{"formula": "fluorite-type LaH2", "sg": "Fm-3m", "case": "+2% (110) biaxial strain", "lab value": "unstrained LaH2 (Fm-3m): volume 15.09 Å³/atom (diffraction)", "xc": "MS-PBEl", "cell volume per atom [A^3/atom]": 15.6}
{"formula": "InAl2PAs2", "sg": "P3m1", "xc": "r2SCAN0", "theoretical direct band gap [eV]": 2.660}